DFT results

Experiment gives unstrained ZnIn2Se4 (alloy, I-42m) a smallest direct gap of 1.82 eV. We ran GW (G0W0 from r2SCAN) on ZnIn2Se4 (zinc indium selenide) in P-42m (under biaxial strain of +2% in the (001) plane) and found that its calculated direct gap Eg,dir is 1.917 eV.
We ran r2SCAN+D3(BJ) on La3YS6 in P3m1 and found that its calculated direct gap Eg,dir is 2.627 eV.
We ran r²SCAN on NaBi2TaO6 in R3 (under biaxial strain of -1.5% in the (10-10) plane) and found that its calculated direct gap Eg,dir is 3.578 eV.
In the lab, In0.5Ga0.5P (alloy, F-43m) shows a band gap of 1.98 eV. When CuAu-ordered In0.5Ga0.5P is calculated with DD-RSH-CAM, the calculated direct gap Eg,dir is 1.691 eV.
When LiC2HO2 in P-1 is calculated with r²SCAN, the calculated direct gap Eg,dir is 3.729 eV.
We ran HSE06 on CuAgGeS2Te in Cm (under biaxial strain of -1.5% in the (010) plane) and found that its calculated direct gap Eg,dir is 1.186 eV.
When ordered InSe0.5S0.5 in P2/m is calculated with r²SCAN, the calculated direct gap Eg,dir is 1.843 eV.
We ran SOGGA on Ruddlesden-Popper Ba2ZrO4 (under 6 GPa pressure) and found that its calculated direct gap Eg,dir is 3.087 eV.
When Bi2SSe2 in R-3m is calculated with N12, the calculated direct gap Eg,dir is 0.491 eV.
We ran HSE06 on PbTi2O5 in Pmmn (under 4.5 GPa pressure) and found that its calculated direct gap Eg,dir is 3.448 eV.
When MgHgS2 in C2/m (on the lattice of MgHgSe2) is calculated with SG4, the calculated direct gap Eg,dir is 1.656 eV.
We ran WC on YAsO3 in R3m and found that its calculated direct gap Eg,dir is 4.488 eV.
Measurements on unstrained CdSnP2 (chalcopyrite, I-42d) find a band gap of 1.17 eV. When chalcopyrite CdSnP2 in I-42d (+4.5% shear strain between [001] and [100]) is calculated with rMGGAC, the calculated direct gap Eg,dir is 1.422 eV.
When K4IBrCl2F4 in Amm2 is calculated with ωB97X, the calculated direct gap Eg,dir is 8.380 eV.
We ran DD-r2SCANH on ScIn2GaN4 in C2/m and found that its calculated direct gap Eg,dir is 2.352 eV.
We ran M11 on Cs2HfCl4Br2 in C2/m and found that its calculated direct gap Eg,dir is 10.27 eV.